Computed values

Compound, Space group, Case, measured, Theory, Remark, Theoretical min. direct gap [eV]
ordered In0.25Al0.75Sb0.25As0.75, "Cm, monoclinic", -, -, HSE06@PBE, -, 1.551
ScBiSb2Te6, -, sheet, -, HSE06, -, 1.538
Ta2O5, Cmmm, +0.75% biaxial strain in the (001) plane, "unstrained Ta2O5 (Amm2): band gap = 4.0 eV (powder, diffuse reflectance)", PBE, -, 2.795
NaTlH2O2, "Pm, monoclinic", -, -, HSE06@PBE, -, 3.160
Zn2GeS3, "P3m1, trigonal", -, -, LDA+SOC, -, 1.274
cubic perovskite AlLaO3, -, -, "AlLaO3 (R-3c): band gap = 5.6 eV (single crystal, optical measurement)", PW91, -, 3.514
moissanite-6H (SiC), -, "initial symmetry P63mc, configuration 2", "SiC (cubic, F-43m): smallest direct gap = 6.0 eV (300 K)", HSE06+D3(BJ), -, 4.179
ordered Al0.75Ga0.25N, "Pm-3m, cubic", pressure: 4 GPa, "Al0.75Ga0.25N (alloy, P63mc): band gap = 5.2 eV (film, doped, 295 K, photoluminescence)", GW (G0W0@PBE), -, 3.634
ScVAs2Br2, Pm, +0.5% uniaxial strain along [010], -, LDA, -, 0.625
AuCs3Se, "P6_3/mmc, hexagonal", -, -, HSE06@PBE, -, 2.656
ZrSiO4, "F-43m, cubic", -, -, HSE06, -, 6.492
tetragonal TiPbO3, "P4mm, tetragonal", pressure: 4 GPa, -, GLLB-SC, -, 3.347
h-MgO, P63/mmc, -, "MgO (Fm-3m): band gap = 7.7 eV (direct, optical)", HSE06@PBE, -, 4.867
GeSi5C6, P31m, -, -, r²SCAN, -, 2.753
InGa5N6, R3, +0.8% biaxial strain in the (11-20) plane, -, PBE, -, 1.087
Li2BiNbO6, R-3, at 8 GPa, -, HSE06@PBE, -, 3.375
GaB5As6, Pmm2, "-3% uniaxial strain along [001], other dimensions held", -, LDA, doubtful: the gap is so narrow that the bands may be crossed or inverted, 0.202
HfMgO3, "P4mm, tetragonal", -, -, LDA+U, -, 2.482
SnHfCs4Cl12, "R-3m, rhombohedral", +3% biaxial (10-10) strain at constant perpendicular cell length, -, HSE06@PBE, -, 4.366
ordered Mg0.75Hg0.25S, "P3m1, trigonal", with the lattice vectors of Cd3HgS4, -, SCAN, -, 1.430
NbVAg2O6, "R3, rhombohedral", -, -, PBE0, -, 3.678
BN, -, "sheet, uniaxial ε = +1.2% along the shortest lattice translation", -, HSEsol, -, 6.030
ordered Mg0.75Cd0.25F2, "C2/m, monoclinic", -, -, HSE06, -, 7.583
ordered W0.5Mo0.5S2, "R3m, rhombohedral", (0001)-plane biaxial strain: -1.2%, "unstrained W0.5Mo0.5S2 (alloy, P63/mmc): smallest direct gap = 1.86 eV (300 K, A exciton transition energy, exciton binding not added)", GFN1-xTB (tight binding), doubtful: it relaxed to a cell whose proportions differ from the given one's by over 8%, 1.339